DFT results

monoclinic Pt1 Si4 Ti3 (Pm, #6)
functional: PET-OMat-S (machine-learned potential)
mean atomic volume: 15 Å³ per atom

tetragonal Cd1 O2 Sn1 (P4mm, #99), at p = 4.5 GPa
functional: PBE+D3(BJ)
dilatation ΔV/V: -10.60 %

monoclinic Mo1 N2 W1 (Cc, #9), -3% isotropic strain within the (001) plane
functional: DFT-r2SCAN
maximum first-shell N–neighbour separation r_max: 2.231 Å
(001) out-of-plane strain: 2.265 %

trigonal As1 Ba1 Nb1 O6 (P312, #149)
functional: MACE-MPA-0 (machine-learned potential)
softest optical mode frequency at q = 0 (negative if unstable): 70.19 cm-1

orthorhombic C1 Ge1 Sn2 (Pmm2, #25)
functional: DFT-PBEsol
mean atomic volume: 21 Å³ per atom

HfW3S4O4 (Cmmm), +1.5% biaxial strain in the (001) plane, other dimensions held
functional: DFT-PBE
N(E) within ~0.4 eV of EF: 0.406 states/eV per atom
E_strain: 8.325 meV/atom
mean biaxial stress (tension positive): 5.899 GPa

orthorhombic B1 Ga1 O2 S1 (Ima2, #46)
functional: DFT-PBEsol
computed minimum direct band gap: 2.220 eV

trigonal Cd1 Mg1 S2 (P3m1, #156)
functional: PET-OMAD-S (machine-learned potential)
C44: 14.93 GPa

SiO2 (P6222), -1% biaxial strain in the (10-10) plane
functional: rigid-ion Morse (force field)
mean atomic volume: 14 Å³ per atom
experiment: unstrained SiO2 (P6222): volume = 13.23 Å³/atom (diffraction)

orthorhombic Ag5 Cu1 Sn2 (Pmm2, #25), +0.75% strain applied along the [100] axis
functional: MACE-MPA-0 (machine-learned potential)
mean atomic volume: 19 Å³ per atom

hexagonal Ca1 Cu5 (P6/mmm, #191)
functional: PET-OMAD-S (machine-learned potential)
mean atomic volume: 14 Å³ per atom

tetragonal O6 Re1 W1 (P4/mmm, #123), initialized in orthorhombic Pmm2
functional: DFT-r2SCAN
remark: doubtful: it includes the strain energy of another functional's geometry
formation energy per atom: -2.0 eV/atom

SiSn (P63/mmc)
functional: HSE06@PBE
computed minimum direct band gap: 0.816 eV

rock-salt lanthanum monoselenide (Fm-3m, #225)
functional: DFT-PBEsol
remark: without LO-TO splitting
highest optical phonon frequency at Γ: 188 cm-1

monoclinic Ge2 Sb2 Se2 Te3 (Cm, #8)
functional: DFT-PBEsol
mean atomic volume: 28 Å³ per atom

orthorhombic Cd2 Mn1 Se1 Te2 (Imm2, #44), -3% isotropic strain within the (001) plane
functional: MACE-MPA-0 (machine-learned potential)
E_strain: 7.556 meV/atom
mean biaxial stress (tension positive): -1.222 GPa

orthorhombic Ag1 Li1 O6 Ta2 (Cmmm, #65)
functional: DFT-PBE
orientationally averaged effective hole mass (harmonic average): 0.905 m_e

hexagonal Mo3 N7 W4 (P-6m2, #187), P-6m2-ordered, unlike-pair fraction 14%
functional: DFT-PBE
remark: doubtful: it includes the strain energy of another functional's geometry
formation energy per atom: -0.2 eV/atom

tetragonal Se2 Te3 Zn5 (I-4m2, #119)
functional: PET-OMat-S+D3(BJ) (machine-learned potential)
bulk modulus B: 53 GPa

trigonal Ca3 I8 Sn1 (P3m1, #156)
functional: HSE06@PBE
computed bandgap energy: 2.7 eV

hexagonal Ge1 N2 Sn1 (P-6m2, #187)
functional: rev-vdW-DF2
remark: doubtful
Fermi velocity averaged over the Fermi surface: 4.530 10⁵ m/s

L10 PdFe
functional: BLYP
N(E) within ~0.2 eV of EF: 0.639 states/eV per atom
Fermi velocity averaged over the Fermi surface: 4.728 10⁵ m/s
spin polarisation near the Fermi level: -60.62 %
largest local magnetic moment (spin contribution): 2.925 μ_B
experiment: ordered moment = 3.01 μB (for Fe, extrapolated from room temperature to 0 K, by neutron diffraction)

BaSrHf2O6 (Fm-3m), +1.6% biaxial strain in the (110) plane, other dimensions held
functional: DFT-PBEsol
mean biaxial stress (tension positive): 6.153 GPa

2H-SnS2 (P-3m1)
functional: revPBE+D3(BJ)
mean atomic volume: 21 Å³ per atom

orthorhombic Cu1 Rh1 (Cmmm, #65), at p = 12 GPa
functional: DFT-r2SCAN
unit-cell parameter a: 2.654 Å
length of lattice vector b: 4.384 Å
lattice constant c: 4.262 Å
theoretical density: 11.15 g cm⁻³
mean NN distance: 2.510 Å
min. NN distance for Rh: 2.510 Å

hexagonal Ga2 N1 P1 (P-6m2, #187)
functional: DFT-r2SCAN
remark: doubtful
N(E) within ~0.2 eV of EF: 0.043 states/eV per atom

cubic Cs2 F6 Mn1 Tl1 (Fm-3m, #225)
functional: revPBE
N(E) within ~0.2 eV of EF: 0.349 states/eV per atom
spin polarisation near the Fermi level: 100 %
largest local magnetic moment (spin contribution): 3.342 μ_B

2H-silicon carbide, (0001)-plane biaxial strain: +2%, cell clamped out of plane
functional: DFT-PBEsol
softest optical mode frequency at q = 0 (negative if unstable): 254.1 cm-1
mean high-frequency relative permittivity: 7.259
experiment: unstrained SiC (2H, P63mc): electronic permittivity = 6.51 (in the basal plane)

CdHg3Zn2S6 (P3m1)
functional: DFT-HSE06
computed minimum direct band gap: 1.226 eV

GeSb2Se2Te2, sheet
functional: DFT (LDA)
computed minimum direct band gap: 0.610 eV

rhombohedral Mo1 Se1 Te1 (R3m, #160)
functional: DFT (LDA)
computed bandgap energy: 0.6 eV

orthorhombic Pb2 S2 Sn1 Te1 (Imm2, #44)
functional: AM05
mean atomic volume: 28 Å³ per atom